Computed values

compound & space group & method & atomic volume [Å^3/atom] & experiment \\
\hline
orthorhombic tridymite (SiO2) & C2221 & Tersoff (force field) & 15.7 & volume 15.08 Å³/atom (diffraction) \\
monoclinic GeSiN2O & No. 4 & SevenNet-l3i5 (machine-learned potential) & 13.1 & - \\
orthorhombic GaAlAsP & No. 26 & GFN1-xTB (tight binding) & 22.2 & - \\
monoclinic IrPtSi2 & No. 11 & DFT (PBEsol) & 14.5 & - \\